Calculations on PdRh in Pmmm (3 + 3 superlattice) with PBE yield a density of states within about 0.4 eV of the Fermi level of 1.642 states/eV per atom, a Drude plasma energy (mean over directions) of 5.661 eV and a resistivity times mean free path, ρλ (mean over directions) of 5.723 10⁻¹⁶ Ω m².
With revPBE, we obtain for Fe4MnPtPd2 in Pmmm (1 + 1 superlattice) a density of states within about 0.4 eV of the Fermi level of 1.049 states/eV per atom, a spin polarisation near the Fermi level of -30.54 % and a largest spin moment on one atom of 2.944 μB.
Calculations on FePdNi2 in Pmm2 with AM05 yield a density of states within about 0.4 eV of the Fermi level of 0.921 states/eV per atom, a spin polarisation near the Fermi level of -60.49 % and a largest spin moment on one atom of 3.003 μB.
Calculations on HfTiMo2CN3 in P3m1 (1 + 1 superlattice) with PBE (remark: doubtful) yield a density of states within about 0.4 eV of the Fermi level of 0.633 states/eV per atom.
Calculations on Hf2ZrCBN in Pm (1 + 1 superlattice) with PBEsol yield a density of states within about 0.4 eV of the Fermi level of 0.185 states/eV per atom.
Calculations on Ag2PdSn in Pmn21 with PBEsol yield a density of states within about 0.4 eV of the Fermi level of 0.352 states/eV per atom.
With LDA, we obtain for CoIrAl2 in P4/mmm a density of states within about 0.4 eV of the Fermi level of 0.351 states/eV per atom.
Calculations on Mn2CuCoGe2 in P-6m2 with LDA yield a density of states within about 0.4 eV of the Fermi level of 0.725 states/eV per atom, a spin polarisation near the Fermi level of -18.28 % and a largest spin moment on one atom of 3.170 μB.
Calculations on NiCoSi in Pnma with PBEsol yield a density of states within about 0.4 eV of the Fermi level of 0.705 states/eV per atom.
Calculations on Ti in Fm-3m with PBEsol yield a density of states within about 0.4 eV of the Fermi level of 1.622 states/eV per atom, a Drude plasma energy (mean over directions) of 6.067 eV and a resistivity times mean free path, ρλ (mean over directions) of 5.231 10⁻¹⁶ Ω m². Experiment gives Ti (P63/mmc) a plasma energy of 2.52 eV (Drude fit by eye to infrared optical constants).
With r2SCAN, we obtain for MoN in P63/mmc a density of states within about 0.4 eV of the Fermi level of 0.363 states/eV per atom.
Calculations on Zr2S2TeSe in P3m1 with PBEsol yield a density of states within about 0.4 eV of the Fermi level of 0.193 states/eV per atom.